Simulation summary

Experimentally, ZnS (F-43m) has a density of 4.1 g/cm³ (β (cubic), theoretical density) and a = 5.41 Å (quoted from Landolt-Börnstein). Calculations on zinc-blende ZnS with DFT-PBEsol yield a crystallographic density D$_x$ of 4.205 g cm⁻³, an average nearest-neighbor distance of 2.321 Å, an a-axis lattice constant of 5.359 Å and a min. NN distance for Zn of 2.321 Å. Calculations on InTe in P6$_3$/mmc with PET-OMAD-S+D3(BJ) (machine-learned potential) yield an arithmetic mean of the Voigt and Reuss shear moduli of 14.02 GPa, a VRH-averaged elastic modulus E of 36.29 GPa, a C$_{11}$ of 51.12 GPa, a C$_{12}$ of 20.99 GPa, a C$_{13}$ of 16.52 GPa and a C$_{33}$ of 54.23 GPa.